DFT results

- GeO4Sn2Zn (#6): rVV10 average volume per atom 17.5 Å^3/atom
- B2Mo3 (#127): PET-OMAD-S (machine-learned potential) average volume per atom 11.2 Å^3/atom
- S3SeTe4Zn8 (#119): PBE+D4 average volume per atom 24.3 Å^3/atom
- As3Ga4Sb (#215): PET-OMat-S (machine-learned potential) average volume per atom 25.4 Å^3/atom
- Hf3TiO8 (Immm): DFT (PBEsol) average volume per atom 11.8 Å^3/atom
- AlGa2P3 (#156): DFT (PBEsol) average volume per atom 20.2 Å^3/atom
- PtSi2Ti (#31): DFT (PBEsol) average volume per atom 14.2 Å^3/atom
- LiNaO6Ta2 (#146): DFT-LDA average volume per atom 11.0 Å^3/atom
- Al2SbP (Cm): r2SCAN meta-GGA average volume per atom 24.6 Å^3/atom
- Li2Zn2SbP (P-4m2): PET-MAD-S 1.6 (machine-learned potential) average volume per atom 18.2 Å^3/atom
- α-Ti (P63/mmc): DFT (PBEsol) average volume per atom 16.7 Å^3/atom [lab value: volume 17.66 Å³/atom (diffraction)]
- HfSSe (P3m1): PBE+D3(BJ) average volume per atom 22.9 Å^3/atom
- gamma-N4Si3: DFT (PBEsol) average volume per atom 8.3 Å^3/atom [lab value: N4Si3 (P63/m): volume 10.39 Å³/atom (200 K, diffraction)]
- Rh2Sn (#62): DFT (PBEsol) average volume per atom 15.5 Å^3/atom [lab value: volume 15.94 Å³/atom (diffraction)]
- B2 AgSc (#221): AM05 average volume per atom 19.4 Å^3/atom [lab value: volume 19.86 Å³/atom (diffraction)]
- As2Ga2InSb (#156): MACE-MPA-0 (machine-learned potential) average volume per atom 27.7 Å^3/atom